Computed values

DFT-LDA gives TaNb2VO10 in Pm (at 6 GPa) a mh* (harmonic average over directions) of 2.192 m_0. PET-MAD-S 1.6 (machine-learned potential) gives SnSi7 in Pm (-1.5% biaxial strain in the (001) plane) a cell volume per atom of 21.4 Å³/atom. MACE-MPA-0 (machine-learned potential) predicts that Mg3Zn5O8 in P3m1 (P3m1 order with 38% unlike pairs) has an energy difference ΔE with respect to the P3m1 arrangement having 25% dissimilar-atom pairs of -2.204 meV per atom. r²SCAN gives wurtzite AlN in P63mc (at 3 GPa) a softest optical mode frequency at q = 0 (negative if unstable) of 249.5 cm^-1 and an average high-frequency dielectric constant of 4.179. Measurements on AlN (P63mc) at ambient pressure find an electronic permittivity of 4.6. GGA-PBEsol predicts that Rb3Ca2Cl7 in I4/mmm has a formation energy per atom of -2.23 eV per atom. rev-vdW-DF2 gives TiSnTe4 in P2/m a cell volume per atom of 29.8 Å³/atom. GGA-PBEsol predicts that CdSnO3 in C2/m has a calculated smallest valence-to-conduction band gap at the same k-point of 0.751 eV. Experimentally, CdSnO3 (Pnma) has a band gap of 3.0 eV (powder). GGA-PBE predicts that KRbH2 in P4/mmm has a formation energy per atom of -0.10 eV per atom. rev-vdW-DF2 gives SnSi2 in Imm2 (+2.25% shear strain between [010] and [001]) (remark: doubtful: the k-points may have missed a band edge, or a crossing of bands) an effective mass of electrons of 0.20 m_0. GLLB-SC predicts that AuScSn2O6 in Pmm2 has a calculated energy gap of 1.84 eV. PBE+D3(BJ) predicts that melonite (NiTe2) has a cell volume per atom of 21.7 Å³/atom. Experiment gives it a volume of 22.94 Å³/atom (diffraction). PET-OMat-S (machine-learned potential) predicts that PtSi5C5Sn in P3m1 has a cell volume per atom of 12.6 Å³/atom. GGA-PBE gives SnGe in P2 a lattice parameter a of 3.108 Å, a cell length b of 15.75 Å, a c of 4.169 Å, a ρ of 6.687 g/cm3, a nearest-neighbor distance averaged over all atoms of 2.806 Å and an interaxial angle β in the conventional cell of 111.4 °. GGA-PBE gives BaMnSb2 in I4/mmm (+2.4% biaxial strain in the (001) plane, other dimensions held) (remark: not the ground state; doubtful) a shortest Mn–neighbor distance in the first coordination shell of 2.785 Å and a longest Mn–neighbour distance in the first coordination sphere of 2.785 Å. GGA-PBEsol predicts that WCo3 in Pmmm (spins ferromagnetic) has a cell volume per atom of 11.4 Å³/atom. Measurements on WCo3 (P63/mmc) find a volume of 11.69 Å³/atom (diffraction). GGA-PBEsol predicts that Ga3Al3N4P2 in Cm (-3.6% biaxial strain in the (001) plane, other dimensions held) has a mean density of states in a window of roughly ±0.4 eV centred on EF of 0.040 states/eV per atom, a strain energy per atom of 37.62 meV per atom and an avg. in-plane stress (+ = tension) of -13.23 GPa.